Formula & Space group & System & Method & Remark & Result & experimental value \\
\hline
orthorhombic ZrSnSi2O8 & Immm, no. 71 & (001)-plane biaxial strain: -4.5% & DFT-PBEsol & - & a 5.622 Å; lattice parameter b 6.074 Å; lattice constant c 6.557 Å; mass density 5.845 g cm⁻³; avg. NN distance rNN 1.773 Å; shortest Zr nearest-neighbour distance 1.966 Å & - \\
tetragonal NaBiTi2O6 & P4mm, no. 99 & (001)-plane biaxial strain: +1% & DFT (LDA) & - & volume per atom 12 Å3/atom & - \\
ScSbSe2Te & - & nanosheet & DFT-PBE & - & theoretical band gap 0.6 eV & - \\
rhombohedral TiAlO3 & R3c, no. 161 & +3% [1-100] uniaxial strain & DFT-PBEsol & - & D(E) averaged from about 0.2 eV below to about 0.2 eV above EF 0.507 states/eV per atom; degree of spin polarisation around EF 99.77 %; highest spin magnetic moment among all atomic sites 0.675 Bohr magnetons; strain energy 6.183 meV per atom; applied uniaxial stress (σ > 0 for tension) 6.925 GPa & - \\
anatase HfO2 & I41/amd & - & DFT-PBE & - & volume per atom 14 Å3/atom & HfO2 (P21/c): volume = 11.53 Å³/atom (diffraction) \\
LiNO3 & R-3c & - & GW (G0W0@PBE) & - & theoretical band gap 6.8 eV & - \\
trigonal Sn3S2Se4 & P3m1, no. 156 & - & PET-OMAD-S+D3(BJ) (machine-learned potential) & doubtful: it relaxed to a cell whose proportions differ from the given one's by over 8%; without LO-TO splitting & highest optical phonon frequency at Γ 309 cm^-1 & - \\
HfZr2MoO8 & P-4m2 & - & SevenNet-0 (machine-learned potential) & - & lowest optical phonon frequency at Γ (imaginary shown as negative) 22.68 cm^-1 & - \\
monoclinic LaCN2Cl & P2_1/m, no. 11 & (001)-plane biaxial strain: +4.5% & DFT-PBEsol & - & a 5.547 Å; lattice parameter b 4.164 Å; lattice constant c 7.207 Å; mass density 4.350 g cm⁻³; avg. NN distance rNN 1.847 Å; shortest La nearest-neighbour distance 2.520 Å & LaCN2Cl (P21/m): a = 5.33, b = 4.03, c = 7.545 Å (single crystal, 293 K, single-crystal X-ray diffraction, on the paper's own axes) \\
tetragonal CaSrSn2O6 & P4/mmm, no. 123 & - & SevenNet-0 (machine-learned potential) & - & volume per atom 14 Å3/atom & - \\
rhombohedral ScAlO3 & R32, no. 155 & (0001)-plane biaxial strain: -2% & PET-OMAD-S+D3(BJ) (machine-learned potential) & - & volume per atom 10 Å3/atom & unstrained ScAlO3 (Pnma): volume = 9.30 Å³/atom (293 K, diffraction) \\
orthorhombic Dy3Ni7Ge4 & Pnnm, no. 58 & - & DFT-PBE & - & a 8.829 Å; lattice parameter b 12.32 Å; lattice constant c 3.982 Å & - \\
orthorhombic Ba2ZrTiO6 & Amm2, no. 38 & - & TPSS & doubtful: it includes the strain energy of another functional's geometry & formation enthalpy -3.2 eV per atom & - \\
cubic LiPbTiH6 & F-43m, no. 216 & - & DFT-PBE & - & volume per atom 12 Å3/atom & - \\
monoclinic ordered SnTe1.5S0.5 & Cm, no. 8 & (010)-plane biaxial strain: -1.5% & r²SCAN+D3(BJ) & - & longest Te–X distance (X = first-shell neighbor) 3.727 Å; relative change in the (010) interplanar spacing 1.285 % & - \\
orthorhombic Sr2CaF6 & Immm, no. 71 & (001)-plane biaxial strain: +3.6%, cell clamped out of plane & PET-MAD-S 1.6 (machine-learned potential) & - & strain energy 19.83 meV per atom; mean in-plane normal stress in the tension-positive convention 5.354 GPa & - \\